Calculated properties

Calculations on WHfCSi (space group R3m) (+0.8% equibiaxial strain in (0001)) with r2SCAN yield a unit-cell edge length a of 3.270 Å, a c of 18.59 Å, a calculated density of 11.65 g/cm^3, a mean nearest-neighbor separation of 2.296 Å, a min. W–1NN distance of 2.170 Å and a longest center-to-vertex distance in the W coordination polyhedron of 2.170 Å.
As measured, Se (P3221) has a bulk modulus of 14.9 GPa (single crystal, high-pressure single-crystal X-ray diffraction). Calculations on selenium (Se) (space group Pbam) with LDA yield a bulk modulus K of 64 GPa.
With SevenNet-l3i5 (machine-learned potential), we obtain for osmium (Os) (space group P6₃/mmc) (+3% equibiaxial strain in (112̄0)) (remark: without LO-TO splitting) an ω_max(Γ) of 169 1/cm.
Calculations on ZnZr₄GeC₂ (space group P6̄m2) (uniaxially strained by -2.4% along [112̄0]) with PBE yield a cell volume per atom of 16.7 Å³/atom.
With PBE, we obtain for Sn₂NiCo₂Y (space group P6̄2m) a net magnetization of 0.16 μB per atom.
With MS2, we obtain for NbWSiGe (space group Pmm2) a cell volume per atom of 15.7 Å³/atom.
With r2SCAN, we obtain for PdMg (space group Pm3̄m) (fixed MgAg cell) an electronic DOS in a window of about ±0.2 eV centered on the Fermi energy of 0.418 states/eV per atom.
Calculations on SnAl₂PbO₆ (space group P4/mmm) with PBE yield a min. optical phonon freq. at Γ (imag. as negative) of -191.4 1/cm.